We ran MACE-MPA-0 (machine-learned potential) on AlGa₂LuO₆ (R3, No. 146) (remark: without LO-TO splitting) and found that its ω_max(Γ) is 661 cm⁻¹.
We ran PBEsol on BeCd₂S₂Se (P3m1, No. 156) (remark: without LO-TO splitting) and found that its ω_max(Γ) is 595 cm⁻¹.
We ran rVV10 on Ge₃Si (P4̄m2, No. 115) ((100) plane strained biaxially by -3%, remaining dimensions unchanged) (remark: without LO-TO splitting) and found that its ω_max(Γ) is 404 cm⁻¹.
When MoO₆W (P2₁, No. 4) ((001) plane strained biaxially by +2.4%, remaining dimensions unchanged) is calculated with PBEsol (remark: without LO-TO splitting), the ω_max(Γ) is 989 cm⁻¹.
When B6P3AsSb2 (Pm) is calculated with SevenNet-0 (machine-learned potential) (remark: without LO-TO splitting), the ω_max(Γ) is 674 cm⁻¹.
In the lab, O6ThTi2 (C2/m) shows a highest zone-centre phonon of 765 cm⁻¹ (brannerite (monoclinic), ceramic, Raman spectroscopy). When thorium brannerite (O₆ThTi₂) is calculated with PBEsol (remark: without LO-TO splitting), the ω_max(Γ) is 751 cm⁻¹.
We ran MACE-MPA-0 (machine-learned potential) on Au₂O₄SnSr (P3̄m1, No. 164) (remark: without LO-TO splitting) and found that its ω_max(Γ) is 611 cm⁻¹.
When Al₂HfO₆Sr (R32, No. 155) is calculated with SevenNet-0 (machine-learned potential) (remark: without LO-TO splitting), the ω_max(Γ) is 788 cm⁻¹.